crystal & symmetry & expt. & theory & result \\
\hline
tetragonal ordered KBr0.5I0.5 & P4/mmm & - & GGA-PBEsol & stiffness matrix element C13 3.97 GPa; stiffness matrix element C33 32.37 GPa; stiffness matrix element C44 4.02 GPa \\
trigonal ordered ZnSe0.5Te0.5 & P3m1 & - & GGA-PBE & stiffness matrix element C13 26.69 GPa; stiffness matrix element C33 99.26 GPa; stiffness matrix element C44 20.02 GPa; Poisson's ratio from the Hill-averaged bulk and shear moduli 0.291; polycrystalline P-wave velocity 3.909 km/s; vt (polycrystal) 2.124 km/s \\
delta′-niobium nitride & P6_3/mmc & NbN (hexagonal epsilon-NbN, P63/mmc): Poisson's ratio = 0.272 (ceramic, 300 K, ultrasonic interferometry), longitudinal speed of sound = 8.77 km/s (ceramic, 300 K, ultrasonic interferometry), transverse speed of sound = 4.91 km/s (ceramic, 300 K, ultrasonic interferometry) & vdW-DF2 & stiffness matrix element C13 122.9 GPa; stiffness matrix element C33 535.6 GPa; stiffness matrix element C44 155.7 GPa; Poisson's ratio from the Hill-averaged bulk and shear moduli 0.240; polycrystalline P-wave velocity 7.906 km/s; vt (polycrystal) 4.626 km/s \\
Y2CN & R-3m & - & GGA-PBE & stiffness matrix element C13 85.10 GPa; stiffness matrix element C33 240.3 GPa; stiffness matrix element C44 85.88 GPa; Poisson's ratio from the Hill-averaged bulk and shear moduli 0.275; polycrystalline P-wave velocity 6.600 km/s; vt (polycrystal) 3.675 km/s \\
Li4PbSe2I2 & P4/mmm & - & GGA-PBE & stiffness matrix element C13 14.60 GPa; stiffness matrix element C33 33.62 GPa; stiffness matrix element C44 8.58 GPa; Poisson's ratio from the Hill-averaged bulk and shear moduli 0.290; polycrystalline P-wave velocity 3.018 km/s; vt (polycrystal) 1.641 km/s \\
beta-cobalt aluminide & - & - & GGA-PBE & stiffness matrix element C13 132.4 GPa; stiffness matrix element C33 278.1 GPa; stiffness matrix element C44 142.1 GPa \\
trigonal ordered Sn0.5Si0.5C & P3m1 & - & GGA-PBEsol & stiffness matrix element C13 63.02 GPa; stiffness matrix element C33 411.3 GPa; stiffness matrix element C44 96.19 GPa \\
trigonal AsNbO6Pb & P312 & - & GGA-PBE & stiffness matrix element C13 53.24 GPa; stiffness matrix element C33 103.8 GPa; stiffness matrix element C44 34.41 GPa; Poisson's ratio from the Hill-averaged bulk and shear moduli 0.325; polycrystalline P-wave velocity 4.960 km/s; vt (polycrystal) 2.527 km/s \\